DFT results

When HfNCl (hafnium nitride chloride) (R3̄m, #166) is calculated with HSE06, the calculated least direct gap is 3.63 eV. Experiment gives HfNCl (R-3m) a smallest direct gap of 4.0 eV (powder, optical spectroscopy).
When Hg5SCl4 (P-1) is calculated with HSE06, the calculated least direct gap is 3.04 eV.
We ran HSE06 on CaTaF₇ (calcium heptafluorotantalate) (P2₁/m, #11) and found that its calculated least direct gap is 6.28 eV, its density is 4.01 g/cm³ and its energy above competing phases is 10 meV/atom.
We ran HSE06+D3 on K3Cr4F12 (R-3) and found that its calculated least direct gap is 3.24 eV and its density is 3.38 g/cm³.
When Cs2PbCdF6 (Fm-3m) is calculated with HSE06, the calculated least direct gap is 5.99 eV.
When Tl₄CsI₅ (P4/mmm, #123) is calculated with HSE06, the calculated least direct gap is 2.80 eV.
When Ag₂NaSI (Amm2, #38) is calculated with HSE06, the calculated least direct gap is 1.55 eV.
When ilmenite-type MnNiO₃ (R3̄, #148) is calculated with r²SCAN+U, the calculated least direct gap is 2.44 eV. In experiments on MnNiO3 (rhombohedral, R-3), the band gap is 2.2 eV (nanostructure, UV-visible absorption).
When Bi₂CsBS₅ (P2₁/m, #11) is calculated with HSE06, the calculated least direct gap is 2.55 eV.
We ran HSE06 on NpBa₂NaO₆ (Fm3̄m, #225) and found that its calculated least direct gap is 3.15 eV.
When CuLi₅O₃ (Cccm, #66) is calculated with HSE06, the calculated least direct gap is 3.27 eV.
When HgTl₃TeO₅ (P1̄, #2) is calculated with r²SCAN+rVV10, the calculated least direct gap is 1.63 eV.
When Cu₃LiI₄ (P4̄3m, #215) is calculated with HSE06, the calculated least direct gap is 3.23 eV.
When Ni₂ZrCaSb₂ (P4̄m2, #115) is calculated with PBE, the calculated least direct gap is 0.86 eV.
We ran r2SCAN on calcium metaborate-I and found that its calculated least direct gap is 6.15 eV.
We ran r²SCANh on K₃Sb₂N₂O₆F₇ (C2/m, #12) and found that its calculated least direct gap is 4.70 eV, its calculated band gap with spin-orbit coupling is 4.68 eV, its density is 3.43 g/cm³ and its energy above competing phases is 121 meV/atom.